Calculated properties

compound, symmetry, case, experiment, theory, average volume per atom [Å³ per atom]
MgZnO2, P3m1, uniaxial strain ∥ [11-20]: -2.4%, -, PBE, 12.2
ScYAl4N6, Cm, -, -, PET-OMat-S (machine-learned potential), 12.2
SnGe2O6, C222, -, -, SevenNet-0 (machine-learned potential), 18.7
InGa2AlO6, R3, uniaxial strain ∥ [11-20]: -1%, -, MACE-MPA-0+D3(BJ) (machine-learned potential), 10.1
α-cesium chloride, -, (110)-plane biaxial strain: +1.5%, unstrained CsCl (Pm-3m): volume 34.84 Å³/atom (diffraction), PBE, 37.9
Cs2HfS3, P21/m, uniaxial strain ∥ [001]: -0.75%, -, PBEsol, 28.4
PbHfO2S, P4/mmm, -, -, PBE, 17.7
LaScSb, I4/mmm, -, -, PBEsol, 27.6
NaZnHCl2, Pmmm, -, -, PBEsol, 16.8
SrCaMoO4, I4mm, -, -, MACE-MPA-0 (machine-learned potential), 14.2
Al3NPAs, P3m1, -, -, LDA, 17.1
Nb5MoN6, P-6m2, (0001)-plane biaxial strain: +0.8%, -, MACE-MPA-0 (machine-learned potential), 10.9